{"compound": "monoclinic BiNa3O4", "space_group": "P2/c, monoclinic", "method": "GGA-PBE", "calculated smallest valence-to-conduction band separation at the same k-point [eV]": 1.07, "measured": "band gap = 2.61 eV (monoclinic, powder)"}
{"compound": "monoclinic TcVKO5", "space_group": "P2_1/m, monoclinic", "method": "r2SCAN+U", "max. atomic moment [Bohr magnetons]": 0.48, "volume magnetization μ_0M [T]": 0.10}
{"compound": "tetragonal Ir4SrB4", "space_group": "P4_2/n, tetragonal", "method": "r²SCAN", "cell volume per atom [A^3/atom]": 13.0}
{"compound": "orthorhombic LaYO3", "space_group": "Pnma", "method": "r²SCAN", "D_calc [g/cm^3]": 6.00, "energy relative to the most stable decomposition products [meV atom⁻¹]": 16, "cohesive energy of the solid [eV/atom]": 7.08}
{"compound": "triclinic V2TiCr3O12", "space_group": "P1, triclinic", "method": "r2SCAN+U", "total magnetic moment per atom [μB/atom]": 0.44}
{"compound": "tetragonal MgNa2H4", "space_group": "I4/mmm, tetragonal", "method": "DD-RSH-CAM", "calculated E_g [eV]": 6.11}
{"compound": "tetragonal HfCu2Cs2Te4", "space_group": "P4_2/mcm, tetragonal", "method": "GGA-PBE", "total magnetic moment per atom [μB/atom]": 0.00}
{"compound": "orthorhombic Pd4Ho3Ge4", "space_group": "Immm, orthorhombic", "method": "GGA-PBE", "cell volume per atom [A^3/atom]": 18.8, "measured": "volume = 17.97 Å³/atom (diffraction)"}
{"compound": "AgPdF3", "space_group": "R-3c", "method": "HSE", "calculated E_g [eV]": 3.43}
{"compound": "orthorhombic Fe2O5As", "space_group": "Pnma, orthorhombic", "method": "r2SCAN+U", "D_calc [g/cm^3]": 4.55, "energy relative to the most stable decomposition products [meV atom⁻¹]": 19}
{"compound": "cubic CoTlF3", "space_group": "Pm-3m, cubic", "method": "r2SCAN+U fit to orders, Monte Carlo", "T_N from exchange constants fitted to spin-configuration energies [K]": 109, "measured": "Néel temperature = 94 K"}
{"compound": "orthorhombic CrSiS3", "space_group": "Cmce, orthorhombic", "method": "GGA-PBE", "max. atomic moment [Bohr magnetons]": 2.64, "volume magnetization μ_0M [T]": 0.00, "energy of the lowest non-ferromagnetic order relative to the ferromagnetic state [meV per magnetic atom]": -68}
{"compound": "BaB2O4", "space_group": "Pbcn", "method": "r²SCAN", "formation enthalpy [eV/atom]": -2.88}
{"compound": "tetragonal CrBeCl4", "space_group": "I4/mcm, tetragonal", "method": "r2SCAN+U+rVV10", "calculated E_g [eV]": 3.07}
{"compound": "orthorhombic Fe2Mn5S8", "space_group": "Amm2, orthorhombic", "method": "r²SCAN", "total magnetic moment per atom [μB/atom]": 0.33}
{"compound": "orthorhombic InSc2Cl3F4", "space_group": "Immm, orthorhombic", "method": "r2SCAN+rVV10", "D_calc [g/cm^3]": 2.83, "energy relative to the most stable decomposition products [meV atom⁻¹]": 23, "cohesive energy of the solid [eV/atom]": 4.99}
{"compound": "tetragonal NH4SnI5", "space_group": "P-42m, tetragonal", "method": "HSE", "calculated E_g [eV]": 1.86}
{"compound": "monoclinic BiLuO4", "space_group": "P2/c, monoclinic", "method": "GGA-PBE", "bulk modulus B [GPa]": 117}
{"compound": "trigonal LaTlOSe", "space_group": "P-3m1, trigonal", "method": "r²SCAN", "total magnetic moment per atom [μB/atom]": 0.00}
{"compound": "tetragonal Sn2Pt13Co5", "space_group": "P4/mmm, tetragonal", "method": "GGA-PBE", "volume magnetization μ_0M [T]": 0.22, "magnitude of the spin polarisation P at the Fermi energy [%]": 14, "energy of the lowest non-ferromagnetic order relative to the ferromagnetic state [meV per magnetic atom]": 0.0}
{"compound": "AgMn(CO3)2", "space_group": "P-1", "method": "r2SCAN+U", "max. atomic moment [Bohr magnetons]": 3.50, "volume magnetization μ_0M [T]": 0.00, "energy of the lowest non-ferromagnetic order relative to the ferromagnetic state [meV per magnetic atom]": -8}
{"compound": "hexagonal IrCr2N", "space_group": "P6_3/mmc, hexagonal", "method": "r²SCAN", "total magnetic moment per atom [μB/atom]": 0.00}
{"compound": "trigonal MnBaO2", "space_group": "P3_121, trigonal", "method": "r²SCAN", "D_calc [g/cm^3]": 5.51, "energy relative to the most stable decomposition products [meV atom⁻¹]": -15, "cohesive energy of the solid [eV/atom]": 5.16}
{"compound": "monoclinic CsGeCl3", "space_group": "P2_1/m, monoclinic", "method": "HSEsol", "calculated E_g [eV]": 4.69}